First-principles data

1. CaC2O4 [Pmna]: r²SCAN average volume per atom 16 Å³/atom
2. AgMoO6As [Pna2_1]: r2SCAN+rVV10 average volume per atom 13 Å³/atom
3. SnY3N [P6_3/mmc]: r²SCAN average volume per atom 23 Å³/atom
4. LaIr3B [P-6m2]: GGA-PBEsol average volume per atom 15 Å³/atom
5. Pt5Te6 [R-3m]: r2SCAN+D4 average volume per atom 24 Å³/atom
6. Al4HfSi2C6 [P-3m1]: r²SCAN average volume per atom 11 Å³/atom
7. Sc2GeTe [Cmcm]: r²SCAN average volume per atom 22 Å³/atom
8. TlTa4Sb11O32 [P1]: r²SCAN average volume per atom 13 Å³/atom
9. Zr11N15 [C2/m]: r²SCAN average volume per atom 14 Å³/atom
10. ordered Ba0.5Ca0.5La3Sc2Mg2Ge4H3 [P4mm]: r²SCAN average volume per atom 21 Å³/atom
11. Nb18BiSb10HTe31 [Cm], without spin polarization: r2SCAN+rVV10 average volume per atom 24 Å³/atom
12. CuP2 [P2_1/c]: r2SCAN+rVV10 average volume per atom 16 Å³/atom; vs experiment: volume 16.14 Å³/atom (diffraction)